C10H8N2OS2 (P-1): calculated and measured properties

### Volume
| source | value | notes |
|---|---|---|
| experiment | 11.29 Å³/atom | 293 K, diffraction |
| r2SCAN+rVV10 | 10.48 Å³/atom | calculated |